DFT results

Calculations on HfIr5Al4 in P4/mmm with HISS yield a volume of 14 Å³/atom.
When unstrained ZnWO4 (P2/c) is measured, the volume is 11.07 Å³/atom (293 K, diffraction). With SevenNet-0 (machine-learned potential), we obtain for ZnWO4 in P2/c (+1.2% uniaxial strain along [001]) a volume of 12 Å³/atom.
Calculations on cubic intermetallic ZrRu$_2$In in Fm-3m with PBEsol (remark: without LO-TO splitting) yield a highest zone-center phonon frequency of 189 cm-1.
Calculations on orthorhombic Cs$_2$Ni$_4$Se$_3$S in Amm2 with SevenNet-l3i5 (machine-learned potential) (remark: doubtful: it relaxed to a cell whose proportions differ from the given one's by over 8%) yield a bulk modulus of 35 GPa.